SrBeC2O6 (C2)
functional: HSE
Young's modulus calculated with HSE06: 61 GPa
elastic shear modulus: 24 GPa
bulk modulus: 44 GPa
modulus of rigidity for the most compliant shear plane and direction: 6.1 GPa
fraction of the volume contraction along the least compressible direction: -9.1 %

cassiterite (tin(IV) oxide)
functional: HSE
Young's modulus calculated with HSE06: 260 GPa
G_HSE06: 101 GPa
bulk modulus: 210 GPa
experiment: Young's modulus = 263 GPa (298 K), shear modulus = 101.8 GPa (rutile), bulk modulus = 203 GPa (polycrystal, ultrasonic)